{"compound": "Al6PAs5", "space_group": "P-4m2", "method": "PBEsol", "K0 [GPa]": 75}
{"compound": "Mg2GeSiN4", "space_group": "I-4", "method": "HSE06", "theoretical bandgap energy [eV]": 4.80}
{"compound": "YPtGe", "space_group": "P6₃mc, #186", "method": "MACE-MPA-0 (machine-learned potential)", "remark": "without LO-TO splitting", "top zone-centre optical mode [cm⁻¹]": 205}
{"compound": "SrMgTl₂Cl₆", "space_group": "R3̄, #148", "method": "r²SCAN", "lowest optical phonon frequency at Γ (imaginary shown as negative) [cm⁻¹]": 30.68, "average ε∞": 3.184, "directionally averaged long-wavelength refractive index": 1.784, "extraordinary minus ordinary refractive index": -0.029}
{"compound": "RhInO₄", "space_group": "P2₁/c, #14", "method": "SevenNet-l3i5 (machine-learned potential)", "lowest optical phonon frequency at Γ (imaginary shown as negative) [cm⁻¹]": 83.03}
{"compound": "HfAuIn", "space_group": "F4̄3m, #216", "system": "+1% (001) biaxial strain", "method": "PBEsol on HSE06 bands + spin-orbit coupling", "isotropically averaged electron mobility μe at room temperature [cm²/(V s)]": 396.1, "electron mobility (strain-plane average, 300 K) [cm²/(V s)]": 449.7, "μe,⊥(300 K) along the strain-plane normal [cm²/(V s)]": 289.1, "μh (300 K, directional average) [cm²/(V s)]": 92.85, "⟨μh⟩ in the strained plane (300 K) [cm²/(V s)]": 88.89, "μh,⊥ (⊥ to strained plane, T = 300 K) [cm²/(V s)]": 100.8}
{"compound": "orthorhombic copper germanate", "system": "+1% equibiaxial strain in (001), other strain components zero", "method": "r2SCAN+rVV10", "remark": "not the ground state", "theoretical bandgap energy [eV]": 0.96, "experiment": "unstrained CuGeO3 (orthorhombic chain germanate, Pmma): band gap 3.5 eV (optical absorption)"}
{"compound": "A15 tungsten", "method": "MS-B86bl", "density of states within about 0.4 eV of the Fermi energy [states/eV per atom]": 0.422}
{"compound": "In₄As₂NP", "space_group": "Cm, #8", "method": "LDA", "volume [Å³ per atom]": 23.4}
{"compound": "CoAlGe", "space_group": "P4/nmm", "system": "+2% biaxial strain in the (110) plane", "method": "PET-OMat-S (machine-learned potential)", "volume [Å³ per atom]": 14.7}
{"compound": "barium hexafluorostannate (BaSnF₆)", "space_group": "R3̄m, #166", "system": "-1% uniaxial strain parallel to [112̄0]", "method": "r²SCAN", "strain energy Es [meV/atom]": 0.357, "uniaxial stress (tension positive) [GPa]": -0.745}
{"compound": "CdHg₂ZnTe₄", "space_group": "R3m, #160", "method": "WC", "enthalpy of formation [eV per atom]": -0.22}
{"compound": "Zr₂CdC", "space_group": "P6₃/mmc, #194", "system": "with the lattice vectors of Zr₂InC", "method": "r²SCAN", "room-temperature resistivity [micro-ohm cm]": 28.9}
{"compound": "K2SnTaO6", "space_group": "Fm-3m", "method": "PBEsol", "volume [Å³ per atom]": 13.2}
{"compound": "Hf₂MoTl", "space_group": "Cmmm, #65", "method": "r²SCAN", "density of states within about 0.4 eV of the Fermi energy [states/eV per atom]": 0.514, "largest normal-mode wavenumber at the simulation cell's Brillouin-zone center [cm⁻¹]": 211.1}
{"compound": "MgSn2Te3", "space_group": "P-3m1", "method": "PBEsol", "single-crystal elastic constant C33 [GPa]": 68.66, "single-crystal elastic constant C44 [GPa]": 35.60, "polycrystalline Poisson's ratio ν (Hill average)": 0.276, "longitudinal acoustic velocity (polycrystalline average) [km/s]": 3.687, "vt (polycrystal) [km/s]": 2.051, "elastic-constant Debye temperature TD [K]": 220.3}